First-principles data

monoclinic B4N2PAs [Cm], keeping the B4N2PSb lattice by TM => calculated band gap 0.0 eV
orthorhombic Ir2Pd3RuSi3 [Ima2] by DFT-HSE06 => calculated band gap 0.0 eV
cubic Cs2GeF6 [Fm-3m] by HISS => calculated band gap 9.9 eV
In3TeS2 [P-3m1] by r²SCAN+D3(BJ) => calculated band gap 0.0 eV
tetragonal PbIr2B2 [I4/mmm], keeping the Ir2GaB2 lattice by DFT-HSE06 => calculated band gap 0.0 eV
Y3Pd2In3 [P-62m], -2.4% biaxial strain in the (0001) plane by HSEsol => calculated band gap 0.0 eV
triclinic C7H5NS5 [P-1] by M06-SX (remark: doubtful: the cells may differ in a second way, such as a distortion that only some of them made, so their differences needn't come from the stated change) => calculated band gap 2.0 eV
trigonal AuNi2Te6 [P-31m] by HISS+SOC => calculated band gap 0.0 eV
monoclinic Cd2Mg2Se3Te [C2] by DFT-HSE06 => calculated band gap 2.4 eV
orthorhombic CdCs2ClI3 [Immm] by DFT-HSE06 => calculated band gap 2.9 eV
tetragonal Mn2TmGe2 [I4/mmm], +3% isotropic strain within the (110) plane by HSE03 => calculated band gap 0.0 eV
tetragonal GaIn3Sb4 [P-4m2] by TM => calculated band gap 0.0 eV
orthorhombic FeV2Ti [Immm] by DFT-HSE06 => calculated band gap 0.0 eV
monoclinic Sn3Nb2Se10 [C2/m], keeping the Nb2Sn3S10 lattice by HISS => calculated band gap 0.0 eV
CO2 [Pnma] by DD-PBE0+SOC => calculated band gap 11.9 eV
Ca3Ti2O7 [Cmc21], at 5 GPa by DFT-HSE06 => calculated band gap 4.1 eV; vs measured: Ca3Ti2O7 (Cmc21) at ambient pressure: band gap 3.94 eV (single crystal, 300 K, optical absorption)